monoclinic Mo2 Ta3 W6 (C2/m) | r²SCAN | volume 16.3 Å³/atom
monoclinic Be1 Cu1 Ga1 Se3 (Cc) | GGA-PBEsol | volume 19.9 Å³/atom
orthorhombic As1 Ba2 Sb1 Zn1 (Cmc2_1) | r²SCAN | volume 34.6 Å³/atom
trigonal CuO (cupric oxide) (P3_221) | rev-vdW-DF2 | volume 9.5 Å³/atom [experiment: CuO (C2/c): volume 10.11 Å³/atom (diffraction)]
tetragonal Mn1 Ni6 Sn1 (P4/mmm) | SevenNet-l3i5 (machine-learned potential) | volume 12.0 Å³/atom
Nb2MoO8 (Cmm2), at 5 GPa | GGA-PBEsol | volume 13.5 Å³/atom
trigonal ordered Hf0.5Ti2.5C2 (P3m1), pressurized to 12 GPa | GFN1-xTB (tight binding) | volume 11.9 Å³/atom
triclinic C14H10In2Cl4O4 (P-1) | HSE06+D3(BJ) | volume 13.0 Å³/atom
tetragonal Ag2 Au4 Y1 (I4/mmm) | MS2 | volume 18.8 Å³/atom
orthorhombic N (nitrogen) (C222_1) | LDA | volume 17.3 Å³/atom
tetragonal ordered Ti0.75Zr0.25O2 (P-42m) | SevenNet-0 (machine-learned potential) | volume 10.4 Å³/atom
trigonal Au4 Cd3 Zr2 (P-3m1) | HSE06 | volume 19.4 Å³/atom
CsRbNa2Cd2O4 (C2) | r²SCAN | volume 18.6 Å³/atom
monoclinic Bi1 In6 Ni2 Pd1 (Pm) | GGA-PBEsol | volume 21.5 Å³/atom
monoclinic As2 Ba1 O6 (C2/c) | r²SCAN | volume 14.2 Å³/atom
orthorhombic Ag3 Al1 F8 (C222), ε_[100] = +2%, uniaxial | PET-MAD-S 1.6 (machine-learned potential) | volume 15.3 Å³/atom
cubic As1 Bi2 N1 Zn6 (Fm-3m) | GGA-PBEsol | volume 18.6 Å³/atom
Cu4AgAl5 (P4/mmm) | SOGGA11 | volume 14.9 Å³/atom
Al2GeSe (I-42d), -2.4% biaxial strain in the (001) plane | r²SCAN+D3(BJ) | volume 22.8 Å³/atom
La4Bi3Te (P2/c), -1% biaxial strain in the (100) plane | HSE06 | volume 35.4 Å³/atom
rhombohedral Ca2 Fe1 O6 Pt1 (R-3) | SevenNet-0 (machine-learned potential) | volume 11.9 Å³/atom
monoclinic C6H9AlF3NO (P2_1/c) | SevenNet-l3i5+D3(BJ) (machine-learned potential) | volume 9.7 Å³/atom
Sr3GeO (Pnma) | r²SCAN | volume 25.9 Å³/atom [experiment: volume 25.73 Å³/atom (diffraction)]
tetragonal Be1 Cd1 Se2 (I-42d) | HSE06 | volume 22.1 Å³/atom
Li2GeSe3 (Imm2) | AM05 | volume 24.1 Å³/atom
tetragonal Ga3 Np1 (P4/mmm), ε_[110] = +0.75%, uniaxial | PET-OMat-S (machine-learned potential) (remark: not the ground state) | volume 19.6 Å³/atom
monoclinic Ag2 Au4 Cd3 (C2/m), under biaxial strain of -1.6% in the (010) plane | GGA-PBEsol | volume 17.8 Å³/atom
monoclinic Cu1 Ni1 (C2) | EAM (force field) | volume 11.3 Å³/atom
cubic Au2 Cd1 Mn1 (Fm-3m) | TM | volume 17.1 Å³/atom
orthorhombic Ga2 N5 Sc1 Y2 (Imm2) | PET-OMAD-S (machine-learned potential) | volume 14.4 Å³/atom
monoclinic As6 Mo2 Nb1 Ta1 (Cm) | HISS | volume 17.8 Å³/atom
tetragonal Pt5 W1 (P4/mmm), pressurized to 8 GPa | OFR2 | volume 14.8 Å³/atom